Calculated properties

| compound | space group | case | functional | remark | calculated band gap [eV] | measured |
|---|---|---|---|---|---|---|
| Sb2SeTe2 | - | sheet, two layers, parallel, Se over a deeper Te | LDA (VWN) | - | 0.33 | - |
| NiOS | - | 2D slab, bilayer, 180° twist, O on top of O | rev-vdW-DF2 | - | 0.00 | - |
| trigonal AlN2Y | P3m1, no. 156 | - | LAK | - | 2.54 | - |
| tetragonal Al6AuSn | P4/mmm, no. 123 | periodic 1/1 multilayer | rSCAN | - | 0.00 | - |
| vanadium(IV) oxide(R) | - | - | SCAN | - | 0.00 | VO2 (monoclinic M1, P21/c): band gap 0.6 eV |
| Ga2SeS | - | sheet | DFT-HSE06 | - | 3.17 | - |
| AsCd2I | - | 2D slab | HSE06@PBE | - | 1.00 | - |
| CuAl2S4 | - | sheet, two layers, parallel, S over S | PBE+D3 | - | 0.00 | - |
| monoclinic Al2As2Sc2TaV | Pm, no. 6 | periodic 1/1 multilayer | SCAN | - | 0.00 | - |
| monoclinic AuCuPd | P2/c, no. 13 | periodic 2/2 multilayer | DFT-PBEsol | - | 0.00 | - |
| monoclinic Cd2HgSe2Te2Zn | Pm, no. 6 | periodic 1/1 multilayer | DFT-HSE06 | - | 0.79 | - |
| cubic GeTi | F-43m, no. 216 | - | HSE03 | - | 0.65 | - |
| orthorhombic Cd2PdZn | Pmm2, no. 25 | - | DFT-PBE | - | 0.00 | - |
| trigonal SSeTe2Zn4 | P3m1, no. 156 | periodic 2/2 multilayer | GLLB-SC | - | 0.87 | - |
| monoclinic AlAs2In3P2 | Cm, no. 8 | periodic 2/2 multilayer | DFT-PBE | - | 0.57 | - |
| Ge2S5SbSc | - | 2D slab, parallel bilayer, S-on-S stacking | DFT (LDA) | - | 0.00 | - |
| CrIP | - | 2D slab, double layer, 180° relative rotation, P facing a hollow of the other layer | rev-vdW-DF2 | - | 0.00 | - |
| monoclinic S3SnTeZr | P2_1, no. 4 | periodic 4/4 multilayer | PBE0@PBE | - | 3.06 | - |
| Mg3AsP | P-42m | 2 + 2 superlattice | DFT-HSE06 | - | 1.47 | - |
| tetragonal BaO6SrZr2 | P4/mmm, no. 123 | - | PBE0@PBE | - | 5.81 | - |
| MoWSe3Te | P3m1 | 1 + 1 superlattice | GW (G0W0@PBE) | doubtful | 0.90 | - |
| rhombohedral KNaNbO6Ta | R3, no. 146 | periodic 2/2 multilayer | DFT-PBE | - | 2.29 | - |
| BiSbSnTe4 | - | 2D slab, parallel bilayer, Te-on-Bi stacking | DFT (LDA) | - | 0.48 | - |
| monoclinic Si4TaTiZr2 | Pm, no. 6 | periodic 2/2 multilayer | DFT-PBEsol | - | 0.00 | - |